Computed values

According to DFT-PBEsol, the (10-10) surface of Hf3Sb2S3 in P-62m (18.7 Å film) has a mean distance to the nearest neighbour of 2.546 Å, a distance between the film's outermost nuclei of 17.26 Å and a shortest distance between two atoms of 2.283 Å.
At the DFT-PBEsol level, rock-salt MgS in Fm-3m shows a volume of 17.4 Å³/atom. As measured, it has a volume of 17.61 Å³/atom (diffraction).